First-principles data

| Crystal | Symmetry | Case | Method | Bulk modulus [GPa] | experiment |
|---|---|---|---|---|---|
| Ca3Tl2Cd | P-3m1 | - | optB88-vdW | 33 | - |
| α-BeSO4 | - | - | DFT (PBEsol) | 32 | - |
| LaHg | R-3m | - | DFT (PBEsol) | 59 | - |
| BN | F-43m | +2% biaxial strain in the (001) plane | DFT (PBEsol) | 345 | unstrained BN (zincblende, F-43m): bulk modulus 358 GPa |
| ZrTaSi2 | R-3m | - | DFT (r2SCAN) | 139 | - |
| VWC | I-4m2 | - | PET-MAD-S 1.6 (machine-learned potential) | 252 | - |
| 2H-AlN | - | - | DFT (PBEsol) | 202 | bulk modulus 207.9 GPa (hexagonal) |
| CdZnTe2 | R3m | - | PET-OMAD-S (machine-learned potential) | 42 | - |
| AlB2-type ScB2 | P6/mmm | - | DFT (PBEsol) | 201 | bulk modulus 196 GPa (powder, high-pressure X-ray diffraction) |
| YAu2 | I4/mmm | - | PET-OMAD-S (machine-learned potential) | 107 | - |
| LuAsO4 | I41/amd | - | DFT (PBEsol) | 146 | - |
| TaSiC2 | P3m1 | - | MACE-MPA-0 (machine-learned potential) | 169 | - |
| LiLa3 | Pm-3m | - | DFT (PBE) | 25 | - |
| LaPd2Pb | P4/mmm | - | PET-OMAD-S (machine-learned potential) | 85 | - |
| zinc-blende ZnTe | - | - | DFT (PBEsol) | 52 | bulk modulus 51 GPa |
| PtS | P42/mmc | -0.75% uniaxial strain along [001] | DFT (PBEsol) | 152 | - |